{"compound": "GeSSe", "space_group": "P3m1", "system": "2D sheet, 2-layer stack", "method": "PBE+D3(BJ)", "energy of cleavage [J/m²]": 0.4}
{"compound": "Al (aluminium)", "method": "rVV10", "D(E) averaged from about 0.4 eV below to about 0.4 eV above EF [states/eV per atom]": 0.400}
{"compound": "InN (indium(III) nitride)", "system": "(10-10) facet, thickness t = 15.3 Å", "method": "HSE", "VBM depth below vacuum [eV]": 5.7}
{"compound": "RbO", "space_group": "Immm", "system": "(010) facet, thickness t = 11.9 Å", "method": "GGA-PBEsol", "γ_surf [J/m²]": 0.3}
{"compound": "Rb2SiF6 (rubidium fluosilicate)", "space_group": "Fm-3m", "system": "(110) facet, thickness t = 9.1 Å", "method": "r²SCAN", "γ_surf [J/m²]": 0.2}
{"compound": "In4GaAs5", "space_group": "R3m", "system": "(11-20) facet, thickness t = 6.4 Å", "method": "WC", "computed minimum direct band gap [eV]": 0.695, "experiment": "In0.8Ga0.2As (alloy, zinc blende, F-43m): band gap 0.51 eV (film, 300 K, photoluminescence)"}
{"compound": "AlPb", "space_group": "P4/mmm", "method": "EAM (force field)", "remark": "doubtful: the cell and its end members may not have kept one structure", "alloy formation energy referenced to the Fm-3m phases of lead and aluminum [meV per atom]": 234.5}
{"compound": "Ta2Nb2TiC5", "space_group": "Cm", "system": "neutral Nb vacancy (V_Nb) (site 2 of 2), 30-atom supercell, elemental reference states", "method": "PET-OMat-S (machine-learned potential)", "defect formation enthalpy ΔHf [eV]": 4.2}
{"compound": "alpha-bismuth triselenide", "system": "2D sheet, 2-layer stack", "method": "r²SCAN+rVV10", "conduction band minimum below the vacuum level [eV]": 5.1}
{"compound": "Sc4InN5", "space_group": "C2/m", "method": "HSE", "computed band gap Eg [eV]": 1.8}
{"compound": "ZrWN2", "space_group": "P-6", "method": "PET-MAD-S 1.6 (machine-learned potential)", "ΔEf [eV atom⁻¹]": -1.1}
{"compound": "Mg2Bi3SbO12", "space_group": "Cmm2", "method": "r²SCAN", "ΔEf [eV atom⁻¹]": -1.5}